DFT results

We ran HISS on Ca$_{2}$Au$_{3}$Bi [P6/mmm] (remark: doubtful) and found that its N(E) within ~0.4 eV of E$_{F}$ is 0.280 states/eV per atom. When UAs [Fm-3m] is calculated with r2SCAN+SOC, the magnetic moment is 1.14 μ_B/atom. When a neutral Al vacancy defect in TiTaAl$_{2}$ [P4/mmm] (32-atom cell) is calculated with r2SCAN, the mean outward NN displacement Δr around the defect is -0.018 Å and the largest displacement of a host atom is 0.047 Å. We ran PBEsol on B substituting for C (site 2 of 2) in Ti4C3O [Cmmm] (1 in 12) and found that its ΔE$_{sub}$ is 0.84 eV. When a neutral Se-on-Ag antisite defect (site 2 of 2) in Rb$_{2}$Ag$_{2}$ZrSe$_{2}$Te$_{2}$ [C2] (36-atom cell) is calculated with r2SCAN, the cell spin magnetic moment is 1 μB and the maximum atom-resolved spin moment is 0.142 μB. We ran SOGGA11 on SrHg$_{2}$In$_{2}$ [I4/mmm] and found that its N(E) within ~0.4 eV of E$_{F}$ is 0.383 states/eV per atom. When NaCu$_{4}$S$_{4}$(11$\bar{2}$0) [P$\bar{3}$m1] (5.6 Å film) is calculated with r2SCAN, the γ$_{surf}$ is 0.50 J/m². We ran SevenNet-0 (machine-learned potential) on Be2FeRuSi2 [Amm2] and found that its atomic volume is 10.8 Å³/atom. When Y$_{3}$Sb$_{2}$S(11$\bar{2}$0) [P$\bar{3}$m1] (12.5 Å film) is calculated with HSE12s, the calculated band-gap energy is 0.00 eV. We ran WC on hexagonal FeGe [P6/mmm] and found that its N(E) within ~0.4 eV of E$_{F}$ is 0.870 states/eV per atom, its spin polarization near E$_{F}$ is -56.62 % and its maximum atom-resolved spin moment is 1.300 μB. As measured, FeGe (P6/mmm) has an ordered moment of 1.5 μB (B35-type hexagonal kagome (CoSn type), single crystal, for Fe, neutron scattering). We ran r2SCAN on CrIr$_{3}$Ru$_{2}$ [Amm2] and found that its N(E) within ~0.4 eV of E$_{F}$ is 0.768 states/eV per atom and its ΔE$_{mix}$ vs. Amm2 CrRu$_{5}$ and Amm2 CrIr$_{5}$ is -94.87 meV atom⁻¹. When Cs$_{2}$MgZnAg$_{2}$S$_{4}$ [C222] is calculated with optB88-vdW (remark: doubtful), the harmonic mean of the directional hole effective masses is 0.785 mₑ. We ran vdW-DF3-opt2 on SrP$_{2}$(001) [P2$_{1}$/c] (8.9 Å film) (remark: doubtful: it includes the strain energy of another functional's geometry) and found that its γ$_{surf}$ is 0.82 J/m². When FeF$_{3}$ [I4$_{1}$/amd] is calculated with r2SCAN, the cell length a is 7.315 Å and the c-axis length is 10.33 Å. When HgSb$_{2}$S$_{2}$Cl$_{2}$ [C2/m] is calculated with HSE06 (remark: doubtful: it relaxed to a cell whose proportions differ from the given one's by over 8%), the atomic volume is 30.8 Å³/atom. We ran optB86b-vdW on a neutral Hf vacancy defect (next to 2 S and 4 Se) in HfZrS$_{2}$Se$_{2}$ [P2/m] (24-atom cell, from the pure elements) (remark: doubtful: it includes the strain energy of another functional's geometry) and found that its E$_{f}$ is 7.11 eV.